Lu₆IrO₁₂ (lutetium iridium oxide) (R3̄)
functional: DFT-r2SCAN
thermal expansion at 300 K (a): 7.8 ppm/K
thermal expansion at 300 K (b): 7.8 ppm/K
thermal expansion at 300 K (c): 7.7 ppm/K

clinopyroxene MgGeO3 (C2/c)
functional: DFT-r2SCAN
thermal expansion at 300 K (a): 9.2 ppm/K
thermal expansion at 300 K (b): 10.5 ppm/K
thermal expansion at 300 K (c): 5.9 ppm/K
measured: MgGeO3 (R-3): linear thermal expansion coefficient = 6.84 10⁻⁶/K (in the basal plane, 315 K, X-ray powder diffraction), linear thermal expansion coefficient = 7.77 10⁻⁶/K (333 K, X-ray powder diffraction)

NiTi2O5 (Cmcm)
functional: r2SCAN+U
thermal expansion at 300 K (a): 3.2 ppm/K
thermal expansion at 300 K (b): 8.6 ppm/K
thermal expansion at 300 K (c): 8.6 ppm/K

Mn₃B₄ (manganese boride) (Immm)
functional: DFT-r2SCAN
thermal expansion at 300 K (a): 6.1 ppm/K
thermal expansion at 300 K (b): 9.9 ppm/K
thermal expansion at 300 K (c): 6.0 ppm/K